First-principles data

## O21Se6Sr4V2 (space group Fdd2)
r2SCAN results
energy of formation: -1.92 eV/atom

## β-dimolybdenum nitride
MS2 results
energy of formation: -0.28 eV/atom
lab value: formation enthalpy -69.61 kJ/mol (powder, 298 K, combustion calorimetry)

## ytterbium dichloride (YbCl2) (space group Pbca)
SCAN results
energy of formation: -2.59 eV/atom
lab value: formation enthalpy -800 kJ/mol (298 K)

## Bi4Pb7Se13 (space group C2/m)
PBEsol results
energy of formation: -0.46 eV/atom